Within HSE03, a Bi atom occupying a Ru lattice site (Bi_Ru) in B2 RuV (1 out of 16) is found to have a density of states within about 0.4 eV of the Fermi level of 0.959 states/eV per atom. Within optB88-vdW, a Pb atom occupying a Mg lattice site (Pb_Mg) in intermetallic MgRh2 (Fd-3m) (12.5% Pb doping) is found to have a density of states within about 0.4 eV of the Fermi level of 1.089 states/eV per atom. antiperovskite Co4N was studied in optB86b-vdW, where its density of states within about 0.4 eV of the Fermi level equals 1.253 states/eV per atom, its spin polarisation near the Fermi level equals -68.44 % and its largest spin moment on one atom equals 1.882 μB. Experimentally, Co4N (Pm-3m) has an ordered moment of 1.48 μB (film, for Co, 300 K, XMCD). A Br atom occupying a Te lattice site (Br_Te) (6-fold site) in a sheet of VTe5 (vanadium telluride) (1 out of 30) was studied in r2SCAN meta-GGA, where its density of states within about 0.4 eV of the Fermi level equals 0.343 states/eV per atom, its spin polarisation near the Fermi level equals 54.84 %, its net spin moment of the cell equals 6.698 μB and its largest spin moment on one atom equals 1.733 μB.